Simulation summary

r²SCAN+rVV10 predicts that hexagonal zinc indium sulfide [P6₃mc] (-3% uniaxial deformation along [11̄00]) has a lowest optical phonon at the zone centre (negative if imaginary) of 15.76 cm⁻¹.
GGA-PBEsol predicts that YSc₂AlN₄ [Fmmm] has a density of 4.753 g/cm³, a mean distance to the nearest neighbour of 2.208 Å, a lattice constant a of 6.371 Å, a lattice constant b of 9.047 Å and a lattice constant c of 12.70 Å.
PET-OMat-S+D3(BJ) (machine-learned potential) gives VCoSi [F4̄3m] (remark: without LO-TO splitting) a top optical phonon of 374 cm-1.
GGA-PBE gives ScRuPd [Imma] a volume of 17.0 Å³/atom.
GGA-PBEsol predicts that ScGaAl₂N₄ [Cm] has a theoretical band gap of 3.01 eV.
GGA-PBEsol predicts that MgCo₆Si₄Ge₂ [P3m1] (-2% isotropic strain within the (0001) plane) has a volume of 11.6 Å³/atom.
PBE+D3(BJ) gives mitrofanovite Pt₃Te₄ (+3% isotropic strain within the (0001) plane) a density of states within about 0.2 eV of the Fermi level of 0.353 states/eV per atom, an energy relative to the unstrained cell of 21.73 meV/atom and a mean in-plane stress, positive in tension of 5.044 GPa.
PBE+rVV10L predicts that WMo₂ReS₈ [P6̄m2] (remark: doubtful: it includes the strain energy of another functional's geometry) has an energy of formation of -0.78 eV/atom.
TPSS predicts that tungsten mononitride [P6₃mc] has a density of states within about 0.2 eV of the Fermi level of 0.711 states/eV per atom and a mean Fermi velocity of 3.464 10⁵ m/s.
PW91 predicts that hexagonal diamond silicon [P6₃/mmc] (-0.5% uniaxial deformation along [11̄00]) has a lowest optical phonon at the zone centre (negative if imaginary) of 103.4 cm⁻¹.
GGA-PBEsol gives Cu₃Zn₂S₅ [I4/mmm] a lowest optical phonon at the zone centre (negative if imaginary) of 54.54 cm⁻¹.
r²SCAN predicts that HZO [Pc] (-0.5% isotropic strain within the (001) plane) has a lattice constant a of 5.018 Å, a lattice constant b of 5.227 Å, a lattice constant c of 5.084 Å, a density of 8.310 g/cm³, a mean distance to the nearest neighbour of 2.058 Å and a shortest distance from O to its first shell of neighbours of 2.019 Å.
RPBE predicts that TiNbSiGe [Pmm2] (+2% isotropic strain within the (001) plane) has a density of states within about 0.2 eV of the Fermi level of 0.572 states/eV per atom.
EAM (force field) predicts that NiAl₂ [C2/m] (-0.75% isotropic strain within the (001) plane) has an energy relative to the unstrained cell of 1.227 meV/atom and a mean in-plane stress, positive in tension of -1.897 GPa.
r²SCAN gives Ba₃TaTi₂O₉ [P4/mmm] (+2% isotropic strain within the (001) plane) a strain normal to the (001) plane of -1.356 %.
MACE-MPA-0 (machine-learned potential) predicts that vanadium disulfide [Pa3̄] has a volume of 16.1 Å³/atom.
GGA-PBEsol predicts that In₂GaAs₃ [P3m1] (P3m1 ordering, 33% unlike pairs) has a theoretical band gap of 0.00 eV.
GGA-PBE predicts that HfZrGe2O8 [P-4m2] has a volume of 10.9 Å³/atom.
MACE-MPA-0 (machine-learned potential) predicts that TaNb₅P₆ [P6̄] has a lowest optical phonon at the zone centre (negative if imaginary) of -76.74 cm⁻¹.
r²SCAN predicts that Ti₅SnP₆ [C2/m] has a volume of 16.5 Å³/atom.
GGA-PBE predicts that β-copper(I) tetraiodomercurate(II) (-1.2% uniaxial deformation along [110]) has a mean electron mass of 0.18 m_e.
SevenNet-l3i5 (machine-learned potential) gives Th₃Si₂ [P4/mbm] (-1% isotropic strain within the (100) plane) a lowest optical phonon at the zone centre (negative if imaginary) of 55.31 cm⁻¹.
GGA-PBE gives BeSc₂P₂S [P6̄m2] a hole mass (harmonic mean over directions) of 0.399 m_e.
GW (G₀W₀@PBEsol) predicts that zirconium silicate [F4̄3m] (-1% isotropic strain within the (110) plane) has a theoretical smallest direct gap of 7.166 eV.
GGA-PBEsol gives TiSiC₂ [P3m1] (+2% isotropic strain within the (0001) plane) a lowest optical phonon at the zone centre (negative if imaginary) of 110.8 cm⁻¹, a mean electronic relative permittivity of 12.79 and a long-wavelength refractive index (mean over directions) of 3.576.
PET-OMat-S (machine-learned potential) predicts that Cr₅Te₈ [P3̄m1] (-2% isotropic strain within the (0001) plane) has a volume of 24.9 Å³/atom.
optB86b-vdW gives ZrTiSi₂ [P2/m] an energy of formation of -0.56 eV/atom.
Measurements on SiS2 (orthorhombic, Ibam) find a density of 2.02 g/cm³. PBE+D3(BJ) predicts that silicon disulfide [Pa3̄] has a density of 3.342 g/cm³, a mean distance to the nearest neighbour of 2.323 Å, a lattice constant a of 5.680 Å and a shortest distance from Si to another atom of 2.323 Å.
r²SCAN predicts that Y4Hf3MnO14 [R-3m] has a net moment of 0.14 μB/atom.
Experimentally, unstrained Sn (Fd-3m) has a volume of 34.19 Å³/atom (diffraction). GGA-PBEsol gives α-tin (-0.5% isotropic strain within the (001) plane) a volume of 34.5 Å³/atom.
GGA-PBE predicts that InGaPAs [P3m1] (+2% isotropic strain within the (0001) plane) has a strain normal to the (0001) plane of -0.839 %.
Experiment gives In5P3As2 (alloy, F-43m) a band gap of 0.93 eV (film, 4 K, photoluminescence). LDA predicts that In₅P₃As₂ [Cm] has a theoretical band gap of 0.00 eV.